RbKCdO₂ (I4mm), (110) slab, t_film = 11.3 Å by DFT (r2SCAN) => specific surface energy 0.19 J m⁻²
NaCl-type uranium monoantimonide, (001) slab, t_film = 9.1 Å by TM => magnetization M 1.33 μB per atom
HfTa2SnSe8 (P2/m), neutral Ta interstitial, 36-atom cell, from the pure elements by rVV10 => E_f 0.15 eV
InSn2Te3 (P-3m1) by MS1 => DOS near EF (about ±0.2 eV) 0.396 states/eV per atom
Zr₂S₃ (R3̄) by GFN1-xTB (tight binding) (remark: doubtful: it relaxed to a cell whose proportions differ from the given one's by over 8%) => DOS near EF (about ±0.4 eV) 2.604 states/eV per atom
Zr₃GeO (Cmcm), (100) slab, t_film = 5.3 Å by DFT (r2SCAN) => workfunction 3.30 eV
MgCu₄Bi (F4̄3m), Sn substituting for Bi, 25% Sn substitution by hybrid DFT (HSE06) => DOS near EF (about ±0.4 eV) 0.261 states/eV per atom
B5N3As2 (Cm), Al substituting for B (site 3 of 5), 6.67% Al by DFT (PBEsol) => DOS near EF (about ±0.4 eV) 0.094 states/eV per atom
potassium pentavanadate (P31m), Ti substituting for vanadium (4-fold site), 1-in-10 replacement by DFT (r2SCAN) => net spin magnetisation per cell 1 Bohr magnetons, largest atomic spin magnetic moment 0.264 Bohr magnetons
Zr₄O (Pm3̄m), neutral vacancy on the Zr sublattice (14-fold site), oxygen-rich, 40 atoms/cell by optB86b-vdW (remark: doubtful: it includes the strain energy of another functional's geometry) => E_f 0.96 eV
NiCu₂Zn₃ (P3̄m1), Ag substituting for Cu (site 3 of 3), 1-in-12 replacement by hybrid DFT (HSE06) => energy of substitution 0.38 eV
Mn2TiCrTe6 (R3) by DFT (PBEsol) => DOS near EF (about ±0.4 eV) 0.674 states/eV per atom, spin polarization around the Fermi energy 3.03 %, largest atomic spin magnetic moment 3.349 Bohr magnetons
Ba₄PdAu (C2/c), (001) slab, t_film = 9.5 Å by hybrid DFT (HSE06) => DOS near EF (about ±0.2 eV) 0.783 states/eV per atom
Co2FeAl (Fm-3m) by DFT (LDA) => DOS near EF (about ±0.4 eV) 0.666 states/eV per atom, spin polarization around the Fermi energy -32.63 %, largest atomic spin magnetic moment 2.627 Bohr magnetons; vs measured: CoFe0.5Al0.5 (Pm-3m): ordered moment 2.68 μB (film, 10 nm, for Fe, 300 K, XMCD sum rules)
Cd₂HgSe₂Te (P3m1) by hybrid DFT (HSE06) => calculated smallest valence-to-conduction band gap at the same k-point 0.428 eV
HfPd₆Al (P4/mmm), Zn substituting for Pd (next to 4 Hf and 8 Pd), 1-in-24 replacement by BEEF-vdW (remark: doubtful: it includes the strain energy of another functional's geometry) => energy of substitution -0.01 eV